{"formula": "Hf₄Zr₄CN₇", "sg": "#38", "case": "at 5 gigapascals", "xc": "DFT (PBEsol)", "volume [Å³/atom]": 11.5}
{"formula": "Ti₂N₂O", "sg": "#36", "xc": "DFT (PBE)", "volume [Å³/atom]": 16.7}
{"formula": "MoWSe₄", "sg": "#187", "case": "-1.2% (0001) biaxial strain", "xc": "GW (G0W0 from PBE)", "theoretical band gap [eV]": 1.23, "lab value": "Mo0.5W0.5Se2 (monolayer, P63/mmc): optical gap = 1.57 eV (monolayer, 300 K, photoluminescence)"}
{"formula": "hexagonal Ta₅Si₃", "case": "-1% (0001) biaxial strain", "xc": "DFT (PBEsol)", "theoretical band gap [eV]": 0.00, "lab value": "unstrained Ta5Si3 (hexagonal, P63/mcm): band gap = 0 eV (metallic, no gap)"}
{"formula": "SbBP₂", "sg": "#156", "xc": "PBE+D3(BJ)", "density of states within about 0.4 eV of the Fermi level [states/eV per atom]": 0.220}
{"formula": "SiO2", "sg": "P6222", "xc": "revPBE", "remark": "doubtful", "hole mass (harmonic mean over directions) [m_e]": 3.140}
{"formula": "GaInY₃N₅", "sg": "#160", "xc": "DFT-LDA", "volume [Å³/atom]": 12.6}
{"formula": "PbAg₂P₂O₇", "sg": "#2", "case": "-1% uniaxial strain parallel to [100]", "xc": "DFT (PBEsol)", "volume [Å³/atom]": 13.6, "lab value": "unstrained PbAg2P2O7 (P-1): volume = 14.17 Å³/atom (diffraction)"}
{"formula": "Na3PaF8", "sg": "I4/mmm", "case": "-1.2% uniaxial strain along [001]", "xc": "r2SCAN meta-GGA", "energy relative to the unstrained cell [meV/atom]": 0.588, "uniaxial stress, positive in tension [GPa]": -1.179}
{"formula": "BN", "sg": "#216", "xc": "DFT (PBE)", "mean electron mass [m_e]": 0.39}
{"formula": "GaCoHf", "sg": "#189", "xc": "optB88-vdW", "volume [Å³/atom]": 15.2}
{"formula": "HgMgS₂", "sg": "#160", "xc": "vdW-DF-cx", "remark": "without LO-TO splitting", "top optical phonon [cm-1]": 338}
{"formula": "InSe", "case": "sheet, +1% biaxial strain in its plane", "xc": "DFT (PBE)", "mean distance to the nearest neighbour [Å]": 2.692, "height between the outermost atoms [Å]": 5.338, "shortest distance from In to its first shell of neighbours [Å]": 2.692, "longest distance from In to its first shell of neighbours [Å]": 2.828}
{"formula": "Ti₃Sr₂BaO₉", "sg": "#164", "xc": "MACE-MPA-0+D3(BJ) (machine-learned potential)", "volume [Å³/atom]": 12.3}
{"formula": "In3GaP4", "sg": "P-43m", "case": "on the lattice of In3GaAs4", "xc": "DFT (PBEsol)", "bulk modulus [GPa]": 40}
{"formula": "Ru₈La₃B₆", "sg": "#69", "case": "strained +1.8% in shear between [100] and [001]", "xc": "r2SCAN meta-GGA", "density of states within about 0.4 eV of the Fermi level [states/eV per atom]": 0.639, "energy relative to the unstrained cell [meV/atom]": 0.732, "shear stress [GPa]": 1.280}
{"formula": "Cr₂Ca₂O₅", "sg": "#55", "case": "+1% (001) biaxial strain", "xc": "DFT (PBEsol)", "remark": "not the ground state", "net moment [μB/atom]": 0.66}
{"formula": "SnSi₁₁", "sg": "#8", "case": "[001] axis strained by -2.25%, remaining dimensions unchanged", "xc": "PET-OMAD-S (machine-learned potential)", "energy relative to the unstrained cell [meV/atom]": 5.160, "uniaxial stress, positive in tension [GPa]": -3.537}
{"formula": "β-PbF₂", "xc": "DFT (PBE)", "density [g/cm³]": 7.540, "mean distance to the nearest neighbour [Å]": 2.598, "lattice constant a [Å]": 6.000, "mean distance from the Pb site to its 8 nearest neighbours [Å]": 2.598, "lab value": "density = 7.79 g/cm³ (fluorite, 300 K, X-ray density), a = 5.94 Å"}
{"formula": "CdCuGe₂O₆", "sg": "#146", "xc": "DFT-LDA", "remark": "doubtful", "volume [Å³/atom]": 10.4}
{"formula": "TlZnScC₂", "sg": "#115", "case": "at 10 gigapascals", "xc": "DFT-LDA", "theoretical band gap [eV]": 0.00}
{"formula": "Sn₃MgO₄", "sg": "#99", "xc": "rVV10", "mean electron mass [m_e]": 0.50}
{"formula": "Ti₂Sr₂Sb₂OF₂", "sg": "#139", "xc": "DFT (PBEsol)", "density of states within about 0.2 eV of the Fermi level [states/eV per atom]": 0.403}
{"formula": "Al₄NiPtRu₂", "sg": "#166", "xc": "DFT (PBEsol)", "density of states within about 0.2 eV of the Fermi level [states/eV per atom]": 0.377}